First-principles data

Crystal & Space group & Case & measured & Theory & Remark & Result \\
\hline
zinc metatitanate (ZnTiO$_3$) & #36 & under uniaxial strain of -1.5% in the [010] direction & - & PBEsol & - & frequency of the lowest Γ-point optical mode (negative values denote imaginary frequencies) 58.10 cm^-1; mean high-frequency relative permittivity 6.094; polarization-averaged long-wavelength refractive index 2.469 \\
BN & P-6m2 & +1% uniaxial strain along [0001] & unstrained BN (hexagonal, P63/mmc): highest zone-centre phonon 1370 cm⁻¹ (Lorentz oscillator parameters from literature infrared data) & LDA & without LO-TO splitting & highest optical phonon frequency at Γ 1382 cm^-1 \\
GaAlB$_2$As$_4$ & #8 & - & - & r2SCAN & without LO-TO splitting & highest optical phonon frequency at Γ 621 cm^-1 \\
CuGaCl4 & I-4 & - & CuGaCl4 (P-42c): volume 24.90 Å³/atom (288 K, diffraction) & r²SCAN+D4+SOC & doubtful: it relaxed to a cell whose proportions differ from the given one's by over 8% & volume 24.0 A^3/atom \\
ZrMo2Te6 & P-31m & - & - & HISS & - & computed VBM–CBM gap 0.00 eV \\
Sr$_2$BiCl & #166 & - & - & HSE06 & - & volume 36.2 A^3/atom \\
Mg$_3$Zn$_4$O$_7$ & #160 & (0001) plane strained biaxially by +3%, remaining dimensions unchanged & - & HISS & - & computed lowest direct bandgap 3.741 eV \\
L12 ZrRh$_3$ & #221 & ε$_{biax}$ = +1.2% in the (111) plane & unstrained ZrRh3 (Pm-3m): volume 14.68 Å³/atom (diffraction) & SCAN & - & volume 15.2 A^3/atom \\
iron monoboride (FeB) & #187 & ε$_{biax}$ = +0.75% in the (11$\bar{2}$0) plane & unstrained FeB (Pnma): band gap 0 eV (a metal, no gap) & WC & - & computed VBM–CBM gap 0.00 eV \\
Sc$_3$CuZn$_3$Si$_2$ & #189 & - & - & PBEsol & - & density of electronic states g(E) within roughly 0.2 eV on either side of the Fermi level 0.284 states/eV per atom; shear modulus (VRH average) 75.76 GPa; Hill Young's modulus E$_H$ 184.8 GPa; stiffness matrix element C11 191.8 GPa; stiffness matrix element C12 55.60 GPa; stiffness matrix element C13 75.99 GPa \\
KAgPo & #129 & - & - & PET-MAD-S 1.6 (machine-learned potential) & - & compression modulus 24 GPa \\
Ni$_2$GaSb & #187 & with the lattice vectors of Ni$_2$SnSb & - & PBEsol & - & density of electronic states g(E) within roughly 0.2 eV on either side of the Fermi level 0.578 states/eV per atom; mean Fermi velocity ⟨v$_F$⟩ 5.993 10⁵ m/s; ħω_p (directional average) 6.230 eV; ω$_p$ (basal plane) 6.974 eV; ω$_p$ ∥ c 4.377 eV; directionally averaged resistivity–mean free path product 8.955 10⁻¹⁶ Ω m² \\